Calculated properties

compound, space group, case, functional, remark, result, lab value
MgTaPt6, Fm-3m, -, r²SCAN, -, magnetic moment 0.00 μB/atom, -
dithallium tritelluride (Tl2Te3), C2/c, -, r²SCAN+rVV10, -, energy of the cheapest swap of two unlike atoms 0.92 eV, -
Ag1 Cu1 Hg1 S4 Si1, I-4, -, r²SCAN, -, energy of the cheapest swap of two unlike atoms 0.11 eV, -
SmCoGa2, Cmmm, -, r²SCAN, -, volume 18.6 Å³/atom, -
Co7 Ge8 Te8 W1(001), P1, -, r²SCAN, -, surface energy 0.62 J/m2, -
Ag1 Ga1 S4 Zn2, I-42m, -, "a hybrid's calculation of manganese's light (HSE06 ΔSCF on r²SCAN+U's structure, scaled to measurement)", -, energy of Mn²⁺'s emission 2.011 eV, -
Ba2NbN3, C2/c, -, r²SCAN, -, density 5.62 g/cm³; energy above competing phases -116 meV/atom; cohesive energy 5.40 eV/atom, -
Hf6Zr3O, Cmc21, (001) surface, r²SCAN, -, surface energy 1.96 J/m2, -
Hf4ZrC4, I4/m, (001) surface, the study of adsorption in HSE06+D4 (starting from r²SCAN's structures), -, adsorption energy of CO by HSE06+D4 -3.37 eV, -
B1 Cu2 In1 Se4, I-4, -, HSE, -, theoretical least direct gap 1.75 eV; theoretical band gap with spin-orbit coupling 1.66 eV, -
mercury(II) tungstate (HgWO4), C2/c, -, r²SCAN+rVV10, -, formation energy -1.74 eV/atom, formation enthalpy -937 kJ/mol (298 K)
Ga2 O6 Sr3(111), P1, -, r²SCAN+rVV10, -, surface energy 1.14 J/m2, -
ilmenite-type ZnMnO3(0001), -, -, r²SCAN+U+rVV10, -, semilocal electron affinity 4.35 eV; semilocal ionisation energy 6.43 eV, -
N11 Si6 Y3, P4bm, -, "a learned potential, harmonic, on a structure that the potential relaxed and DFT didn't", -, "lowest optical phonon at Γ (negative if imaginary) by a learned potential 91 cm⁻¹; highest phonon at Γ without the LO shift by a learned potential 1212 cm⁻¹; lowest phonon among the waves that double the cell (negative if imaginary) by a learned potential 74 cm⁻¹; most imaginary phonon (negative, or 0 if there is none) by a learned potential 0 cm⁻¹; top of the phonon spectrum by a learned potential 1243 cm⁻¹; mean phonon frequency by a learned potential 532 cm⁻¹", -
SbTeSe4, P2/m, -, r²SCAN+rVV10, -, shear modulus 15 GPa; Young's modulus 39 GPa, -
Ge1 Rh1 Tb1, Pnma, -, r²SCAN, -, shear modulus 57 GPa; Young's modulus 148 GPa, -
La1 Sc1 Si1, I4/mmm, -, GGA-PBEsol, -, magnetic moment 0.00 μB/atom, -
stannite Ag2ZnGeS4, -, -, DD-r²SCANH with spin-orbit coupling, -, theoretical band gap 1.96 eV, band gap 2.5 eV (tetragonal)
In3 Sb1 Te3(100), Cm, -, r²SCAN+rVV10, may be polar, surface energy 0.45 J/m2, -
Co2Pd4As3, Amm2, -, r²SCAN, -, formation energy -0.26 eV/atom, -
Cu33Ag7, P1, (001) surface, r²SCAN, -, surface energy 1.36 J/m2, -
barium monosilicide (BaSi), Cmcm, (010) slab, r²SCAN, -, work function 1.52 eV, -
Au2 Cd1 Ge1 Se3 Te1(11-2), Cm, -, r²SCAN+rVV10, perhaps lowered by a distortion, surface energy 0.31 J/m2, -
Mn2Co3Al, Cmmm, -, r²SCAN, -, magnetic moment 1.35 μB/atom, -